Ge3Sn2Se2Te3 (I4mm), at 2 GPa by GGA-PBE => calculated smallest direct gap 0.363 eV
Zr2N2ClBr, sheet by GGA-PBE => calculated smallest direct gap 2.093 eV
rocksalt calcia (Fm-3m), +3% biaxial strain in the (001) plane by GGA-PBEsol => calculated smallest direct gap 3.939 eV; vs expt.: unstrained CaO (Fm-3m): smallest direct gap = 7.08 eV (assigned to Γ though others put the least direct gap at X, at an unstated temperature)
Na4Mn4PAs3 (P4mm) by GGA-PBEsol => calculated smallest direct gap 0.295 eV